Relaxed structures from a DFT study of Cr on Si's site in Si (Fd-3m)

They can include metastable forms and reference structures, such as a clean host or a free molecule. Learned potentials proposed many of the starting structures, and made any amorphous part.

A periodic cell (CrSi53, net moment 2 μB), relaxed in HSE06:
54
Lattice="8.1665 -8.1665 0 8.1665 0 8.1665 0 -8.1665 8.1665" pbc="T T T"
Si 4.765 -3.403 2.034
Si 7.407 -6.038 2.112
Si 2.125 -0.763 2.109
Si 8.839 -10.229 3.424
Si 6.106 -7.492 3.423
Si 3.406 -4.762 3.411
Si 7.497 -8.836 4.758
Si 4.75 -6.131 4.774
Si 10.202 -6.136 4.76
Si 2.037 -3.419 4.774
Si 7.491 -3.39 4.773
Si 4.776 -0.676 4.773
Si 8.842 -12.94 6.136
Si 6.132 -10.199 6.119
Si 11.572 -10.213 6.128
Si 3.394 -7.488 6.135
Si 8.849 -7.488 6.143
Si 6.122 -4.763 6.129
Si 7.491 -11.557 7.473
Si 10.214 -8.853 7.486
Si 4.775 -8.841 7.474
Si 2.038 -6.129 7.47
Si 7.483 -6.123 7.486
Si 12.921 -6.132 7.474
Si 4.762 -3.405 7.49
Si 10.205 -3.415 7.476
Si 7.478 -0.694 7.453
Si 6.113 -12.918 8.815
Si 11.563 -12.938 8.822
Si 3.418 -10.222 8.816
Si 14.294 -10.209 8.825
Si 8.846 -10.207 8.855
Si 6.129 -7.49 8.857
Si 11.566 -7.484 8.855
Si 8.851 -4.771 8.855
Cr 8.833 -15.667 8.976
Si 10.216 -11.572 10.192
Si 7.487 -8.85 10.214
Si 12.938 -8.848 10.191
Si 4.761 -6.121 10.19
Si 10.21 -6.125 10.216
Si 7.486 -3.399 10.191
Si 11.59 -15.644 11.587
Si 8.863 -12.911 11.59
Si 14.287 -12.925 11.561
Si 6.123 -10.211 11.577
Si 11.58 -10.214 11.563
Si 8.847 -7.488 11.581
Si 12.933 -11.572 12.93
Si 10.22 -8.852 12.918
Si 7.481 -6.116 12.919
Si 14.299 -15.646 14.296
Si 11.562 -12.94 14.288
Si 8.86 -10.204 14.295

A periodic cell (CrSi53, net moment 2 μB), relaxed in DD-RSH-CAM:
54
Lattice="8.1665 -8.1665 0 8.1665 0 8.1665 0 -8.1665 8.1665" pbc="T T T"
Si 4.764 -3.403 2.045
Si 7.368 -5.997 2.143
Si 2.167 -0.802 2.141
Si 8.838 -10.237 3.425
Si 6.099 -7.492 3.425
Si 3.398 -4.77 3.409
Si 7.492 -8.842 4.756
Si 4.745 -6.132 4.78
Si 10.207 -6.13 4.758
Si 2.037 -3.422 4.781
Si 7.492 -3.388 4.778
Si 4.78 -0.677 4.776
Si 8.847 -12.945 6.136
Si 6.126 -10.207 6.113
Si 11.57 -10.209 6.128
Si 3.388 -7.482 6.137
Si 8.848 -7.487 6.127
Si 6.125 -4.766 6.128
Si 7.495 -11.559 7.47
Si 4.774 -8.838 7.47
Si 10.209 -8.847 7.482
Si 2.023 -6.142 7.481
Si 7.489 -6.126 7.482
Si 12.924 -6.132 7.473
Si 4.76 -3.409 7.485
Si 10.206 -3.414 7.472
Si 7.481 -0.69 7.452
Si 6.103 -12.905 8.814
Si 11.559 -12.943 8.816
Si 3.43 -10.232 8.813
Si 14.294 -10.208 8.817
Si 8.848 -10.208 8.852
Si 6.126 -7.487 8.851
Si 11.571 -7.488 8.851
Si 8.847 -4.764 8.851
Cr 8.826 -15.674 9.028
Si 10.218 -11.573 10.188
Si 7.49 -8.845 10.204
Si 12.941 -8.85 10.19
Si 4.76 -6.119 10.189
Si 10.208 -6.127 10.203
Si 7.482 -3.396 10.19
Si 11.598 -15.641 11.59
Si 8.866 -12.902 11.59
Si 14.295 -12.933 11.558
Si 6.132 -10.205 11.574
Si 11.571 -10.204 11.557
Si 8.849 -7.487 11.572
Si 12.933 -11.568 12.908
Si 10.215 -8.846 12.921
Si 7.487 -6.122 12.92
Si 14.301 -15.649 14.294
Si 11.574 -12.931 14.28
Si 8.858 -10.201 14.294

A periodic cell (CrSi53, atomic moments summing to 2.1 μB), relaxed in r2SCAN:
54
Lattice="8.1665 -8.1665 0 8.1665 0 8.1665 0 -8.1665 8.1665" pbc="T T T"
Si 4.764 -3.405 2.038
Si 7.422 -6.054 2.1
Si 2.111 -0.748 2.098
Si 8.843 -10.229 3.42
Si 6.107 -7.489 3.421
Si 3.4 -4.767 3.405
Si 7.497 -8.838 4.755
Si 4.749 -6.127 4.776
Si 10.201 -6.137 4.756
Si 2.041 -3.419 4.778
Si 7.487 -3.39 4.775
Si 4.778 -0.68 4.774
Si 8.842 -12.941 6.135
Si 6.134 -10.199 6.117
Si 11.568 -10.207 6.132
Si 3.393 -7.487 6.135
Si 8.848 -7.487 6.137
Si 6.128 -4.768 6.132
Si 7.489 -11.561 7.474
Si 4.77 -8.845 7.474
Si 10.208 -8.848 7.491
Si 2.026 -6.139 7.479
Si 7.487 -6.127 7.492
Si 12.924 -6.127 7.477
Si 4.762 -3.407 7.486
Si 10.21 -3.412 7.477
Si 7.494 -0.676 7.466
Si 6.117 -12.921 8.823
Si 11.562 -12.94 8.822
Si 3.415 -10.219 8.824
Si 14.297 -10.206 8.821
Si 8.844 -10.21 8.854
Si 6.125 -7.492 8.853
Si 11.571 -7.485 8.853
Si 8.851 -4.764 8.853
Cr 8.838 -15.664 8.978
Si 10.215 -11.573 10.193
Si 7.49 -8.845 10.211
Si 12.939 -8.849 10.193
Si 4.761 -6.122 10.193
Si 10.206 -6.129 10.209
Si 7.484 -3.398 10.193
Si 11.59 -15.647 11.585
Si 8.858 -12.912 11.586
Si 14.286 -12.924 11.562
Si 6.126 -10.208 11.57
Si 11.578 -10.213 11.562
Si 8.849 -7.487 11.581
Si 12.931 -11.57 12.93
Si 10.218 -8.853 12.922
Si 7.481 -6.119 12.92
Si 14.299 -15.646 14.298
Si 11.562 -12.941 14.284
Si 8.859 -10.204 14.298
